{"formula": "LaRu₂NiGa₄", "sg": "R3̄m", "xc": "SevenNet-l3i5 (machine-learned potential)", "formation energy [eV atom⁻¹]": -0.47}
{"formula": "KPbBi", "sg": "P63mc", "xc": "HSE06", "remark": "doubtful: it includes the strain energy of another functional's geometry", "formation energy [eV atom⁻¹]": -0.29}
{"formula": "BaCu₂P₄", "sg": "Fddd", "xc": "r2SCAN", "formation energy [eV atom⁻¹]": -0.58}
{"formula": "BaYPt₂P₂", "sg": "P3̄m1", "xc": "WC", "remark": "doubtful: it includes the strain energy of another functional's geometry", "formation energy [eV atom⁻¹]": -1.28}
{"formula": "Ac₄Cu₃AgO₄SeS₃", "sg": "Cm", "xc": "HSE06", "formation energy [eV atom⁻¹]": -2.18}
{"formula": "HfTiNiSi₂", "sg": "Pmc2₁", "xc": "MACE-MPA-0 (machine-learned potential)", "formation energy [eV atom⁻¹]": -0.75}
{"formula": "TaPd3", "sg": "Pmmn", "xc": "PET-OMat-S (machine-learned potential)", "formation energy [eV atom⁻¹]": -0.50, "experimental value": "TaPd3 (I4/mmm): formation enthalpy = -144.4 kJ/mol (direct synthesis calorimetry at 1473 K)"}
{"formula": "HgTl", "sg": "Pm3̄m", "xc": "optB86b-vdW", "remark": "doubtful: it includes the strain energy of another functional's geometry", "formation energy [eV atom⁻¹]": -0.02}
{"formula": "Zr₄HF₃", "sg": "I4̄2m", "xc": "r2SCAN", "formation energy [eV atom⁻¹]": -1.78}
{"formula": "HfS₂Cl₂", "sg": "C2/m", "case": "isolated sheet, 1-layer slab", "xc": "SevenNet-0 (machine-learned potential)", "remark": "doubtful: it includes the strain energy of another functional's geometry", "formation energy [eV atom⁻¹]": -1.41}
{"formula": "Zr₂Ni₂Ag", "sg": "P4/mbm", "xc": "r2SCAN", "formation energy [eV atom⁻¹]": -0.36}
{"formula": "MoWO₃", "sg": "R3c", "xc": "PBEsol", "formation energy [eV atom⁻¹]": -1.76}
{"formula": "PdAuCu₂In₄Sn₈", "sg": "C2/m", "xc": "MS-B86bl", "remark": "doubtful: it includes the strain energy of another functional's geometry", "formation energy [eV atom⁻¹]": -0.04}
{"formula": "CaAu2In2", "sg": "I4/mmm", "xc": "WC", "remark": "doubtful: it includes the strain energy of another functional's geometry", "formation energy [eV atom⁻¹]": -0.50}
{"formula": "InAl₂Ga₃Se₅S", "sg": "Cm", "xc": "LDA", "remark": "doubtful: it includes the strain energy of another functional's geometry", "formation energy [eV atom⁻¹]": -0.61}
{"formula": "La₈AgSn₂", "sg": "C2/m", "xc": "r2SCAN+rVV10", "formation energy [eV atom⁻¹]": -0.42}
{"formula": "Ga₃AlAs₂Sb₂", "sg": "Cm", "xc": "LDA", "remark": "doubtful: it includes the strain energy of another functional's geometry", "formation energy [eV atom⁻¹]": -0.21}
{"formula": "SrPd₂In", "sg": "P6₃/mmc", "xc": "HSE06", "remark": "doubtful: it includes the strain energy of another functional's geometry", "formation energy [eV atom⁻¹]": -0.79}
{"formula": "ScAg3AsPO8", "sg": "Cm", "xc": "PBEsol", "formation energy [eV atom⁻¹]": -1.61}
{"formula": "Cd₃Zn₂Se₅", "sg": "Cm", "xc": "GAM", "formation energy [eV atom⁻¹]": -0.53}
{"formula": "CaRh₂Si₂", "sg": "I4/mmm", "xc": "SCAN+rVV10", "remark": "doubtful: it includes the strain energy of another functional's geometry", "formation energy [eV atom⁻¹]": -1.07}
{"formula": "Ga₃AlP₃Sb", "sg": "R3m", "xc": "r2SCAN", "formation energy [eV atom⁻¹]": -0.44}
{"formula": "RhPoBr", "sg": "C2/m", "xc": "PET-MAD-S 1.6+D3(BJ) (machine-learned potential)", "formation energy [eV atom⁻¹]": -0.48}
{"formula": "Y5S6", "sg": "C2/m", "xc": "r2SCAN", "formation energy [eV atom⁻¹]": -2.41}
{"formula": "ZrTiZn₄Al₁₀", "sg": "P1̄", "xc": "r2SCAN+SOC", "remark": "doubtful: it includes the strain energy of another functional's geometry", "formation energy [eV atom⁻¹]": -0.17}
{"formula": "Ti₄AuZnC₂", "sg": "P6̄m2", "xc": "PBEsol", "formation energy [eV atom⁻¹]": -0.65}
{"formula": "Mg2Sc2Zr", "sg": "I4/mmm", "xc": "PBEsol", "formation energy [eV atom⁻¹]": -0.05}
{"formula": "copper chromium disulfide", "sg": "R3m", "xc": "SevenNet-l3i5 (machine-learned potential)", "formation energy [eV atom⁻¹]": -0.54}
{"formula": "Ca₅S₄Se", "sg": "C2/m", "xc": "PBEsol+D3", "remark": "doubtful: it includes the strain energy of another functional's geometry", "formation energy [eV atom⁻¹]": -2.37}
{"formula": "Ga₄SiGeTe₂", "sg": "I4̄", "xc": "LDA", "remark": "doubtful: it includes the strain energy of another functional's geometry", "formation energy [eV atom⁻¹]": -0.13}
{"formula": "Li₂AlGaTe₄", "sg": "Pc", "xc": "PET-OMat-S (machine-learned potential)", "formation energy [eV atom⁻¹]": -0.68}
{"formula": "scandium oxide chloride", "sg": "Pmmn", "case": "isolated sheet, 1-layer slab", "xc": "r2SCAN+D3(BJ)", "formation energy [eV atom⁻¹]": -3.29}